DFT (r2SCAN) predicts that In2Ga3Sb3N8 in Pm (remark: doubtful: the gap is so narrow that the bands may be inverted) has an electron band mass of 0.37 m_0.

MACE-MPA-0 (machine-learned potential) predicts that HfGeSi4P8 in I-4 has a minimum optical phonon frequency ω_min at the Γ point (imaginary modes negative) of -63.05 cm^-1.

DFT (PBE) gives a two-dimensional crystal of ordered Hf0.5Zr0.5SSe (remark: doubtful) a VBM depth below vacuum of 5.85 eV.

revPBE predicts that a two-dimensional crystal of ordered Sn0.5Ge0.5Te (+4% in-plane biaxial strain) has an electron band mass of 0.13 m_0.

EAM (force field) gives CuFe in P-6m2 (remark: without LO-TO splitting) an ω_max(Γ) of 254 cm^-1.

hybrid DFT (HSE06) predicts that ordered Mg0.25Zn0.75O in Pmm2 (under uniaxial strain of -1.6% in the [100] direction) has a computed lowest direct bandgap of 2.808 eV. Measurements on Mg0.25Zn0.75O (alloy, P63mc) find a band gap of 3.83 eV (film, optical absorption).

r²SCAN+D3(BJ) predicts that vacancy-ordered double perovskite Cs2SnCl6 in Fm-3m (uniaxial ε_[001] = +2.4%, ε_⊥ = 0) has an electron band mass of 0.59 m_0.

SCAN predicts that Ti3WGe8 in Amm2 (remark: doubtful: it includes the strain energy of another functional's geometry) has a ΔH_f of -0.13 eV atom⁻¹.

PET-OMAD-S (machine-learned potential) gives ordered In0.75Ga0.25Sb0.25P0.75 in R3m ((0001) plane strained biaxially by -1.5%) a V/N of 25.6 Å^3/atom.

DFT (PBE) gives cubic BaMoO3 (at 6 GPa) a minimum optical phonon frequency ω_min at the Γ point (imaginary modes negative) of 150.4 cm^-1.

PET-MAD-S 1.6+D3(BJ) (machine-learned potential) predicts that RuAsP in Pmn21 (under uniaxial strain of -1.5% in the [001] direction) (remark: without LO-TO splitting) has an ω_max(Γ) of 448 cm^-1.

PET-MAD-S 1.6 (machine-learned potential) gives NbMoCN in R3m an isotropic shear modulus μ (Hill approximation) of 88.79 GPa, a modulus of elasticity (Hill average) of 240.5 GPa, a C11 of 393.0 GPa, a C12 of 235.4 GPa, a C13 of 206.6 GPa and a C33 of 396.4 GPa.

DFT (PBEsol) predicts that TaVSiGe in Pmm2 has a ΔH_f of -0.28 eV atom⁻¹.

r²SCAN+D3(BJ) gives NbWSe3Te in P3m1 (under uniaxial strain of +1% in the [1-100] direction) an electronic density of states near the Fermi level (within about 0.2 eV) of 0.522 states/eV per atom, a strain energy of 0.978 meV atom⁻¹ and a stress along the uniaxial loading direction (positive for tension) of 1.486 GPa.

DFT (PBE) gives MnPtNi6 in Fm-3m (under uniaxial strain of +1.5% in the [001] direction) a net magnetization of 0.91 Bohr magnetons per atom.

r²SCAN+rVV10 gives ordered PbGe0.5Si2.5 in Cm (uniaxial ε_[010] = -3%, ε_⊥ = 0) an electronic density of states near the Fermi level (within about 0.2 eV) of 0.073 states/eV per atom.

DFT (PBEsol) predicts that ordered Ca0.5Sr0.5HfO3 in P4/mmm has a ρ_calc of 7.002 g/cc, a mean nearest-neighbour distance of 2.214 Å, an a-axis length of 4.099 Å, a unit-cell edge length c of 8.197 Å and a Ca-site bond length averaged over the 12 nearest neighbours of 2.885 Å.

RPBE gives anatase-type ZrO2 (remark: doubtful: it includes the strain energy of another functional's geometry) an E − E_fluorite of -116.0 meV atom⁻¹.

DFT (r2SCAN) gives WMoO6 in P4/mmm (at 12 GPa) a computed electronic band gap of 0.23 eV.

HSE03 predicts that rutile-type VF2 (under biaxial strain of +1% in the (001) plane, other dimensions fixed) has a net magnetization of 1.00 Bohr magnetons per atom.

AM05 gives Ni3Si in Pm-3m (+2% biaxial strain in the (001) plane, other dimensions held) a ⟨v_F⟩ of 1.628 10⁵ m/s, a strain energy of 13.84 meV atom⁻¹ and a mean in-plane stress σ_∥ (positive = tensile) of 10.14 GPa.

DFT (PBEsol) predicts that a two-dimensional crystal of GeS (+1% in-plane biaxial strain) (remark: without LO-TO splitting) has an ω_max(Γ) of 334 cm^-1.

DFT (PBEsol) gives GaSbP2 in P-4m2 (using the GaAlP2 cell parameters) a mean nearest-neighbour distance of 2.303 Å and a Sb-site bond length averaged over the 4 nearest neighbours of 2.503 Å.

DFT (PBEsol) predicts that SnZnGe2N4 in Cm has a ΔH_f of 0.05 eV atom⁻¹.

DFT (PBEsol) gives Sr2CrReO6 in Fm-3m (remark: doubtful) a V/N of 11.7 Å^3/atom.

MACE-MPA-0 (machine-learned potential) predicts that Mn3SnN in R-3m (under biaxial strain of +2.4% in the (0001) plane, other dimensions fixed) (remark: doubtful) has a strain energy of 8.856 meV atom⁻¹ and a mean in-plane stress σ_∥ (positive = tensile) of 4.594 GPa.

r²SCAN+rVV10 gives ZrTe2 in P-3m1 (using the PtTe2 cell parameters) an electronic density of states near the Fermi level (within about 0.2 eV) of 0.305 states/eV per atom and a ⟨v_F⟩ of 4.164 10⁵ m/s.

MACE-MPA-0 (machine-learned potential) predicts that MgZnTe2 in Cm has a V/N of 32.3 Å^3/atom.

GFN1-xTB (tight binding) gives ordered CoGe0.25Si0.75 in R3 a V/N of 11.6 Å^3/atom.

PET-OMat-S (machine-learned potential) predicts that RuBC in P-6m2 (remark: not the ground state) has a ΔH_f of 0.53 eV atom⁻¹.

PBE+U gives Na2CrOF4 in Cmcm a V/N of 14.8 Å^3/atom.

DFT (PBE) predicts that LaAu3InAl in P2/m has an In-site bond length averaged over the 8 nearest neighbours of 2.902 Å.